First-principles data

cubic PbTiO3 [Pm-3m]; HSE06; HSE06 conduction-band complexity factor: 11.7; HSE06 electron effective mass along the lightest direction: 0.73 m₀; HSE06 electron effective mass along the heaviest direction: 0.73 m₀; HSE06 minimum direct CB1–CB2 splitting near the CBM: 0.00 eV; assured electron complexity factor (HSE06): 5.7; assured DOS mass m_d* for electrons from HSE06: 2.35 m₀
B7 F56 Ga1 Sn16 [Cm]; HSE06; calculated energy band gap: 4.96 eV
cotunnite (PbCl2) [Pnma]; HSE06; calculated smallest direct gap: 4.97 eV; calculated energy gap including spin-orbit interaction: 4.14 eV [lab value: band gap = 4.88 eV (orthorhombic, 298 K)]
Ba1 In6 Sn1 [P4/mmm]; r²SCAN; elastic shear modulus: 13 GPa; elastic modulus: 34 GPa
Ge2 Ni4 Zr1(111) surface [P4_2/mnm], without spin polarization; r²SCAN; specific surface energy: 2.00 J/m2
Ba2 In1 Sb1 Se5 [Cmc2_1]; r²SCANh; average volume per atom: 30.5 Å^3/atom [lab value: volume = 29.56 Å³/atom (153 K, diffraction)]
Ca1 In1 Zn1 [Pnma]; r²SCAN; weighted surface energy of the Wulff shape: 0.79 J/m2; area fraction of the dominant facet family in the Wulff shape: 43 %; flatness of the Wulff construction: 1.089; elongation of the Wulff shape: 1.21; Wulff crystal sphericity: 0.92; 5 nm particle formation energy: -0.318 eV atom⁻¹
Ca3 Cu2 P4 Pb2 [R-3m]; vdW-DF3-opt2; net spin moment: 0.00 μB/atom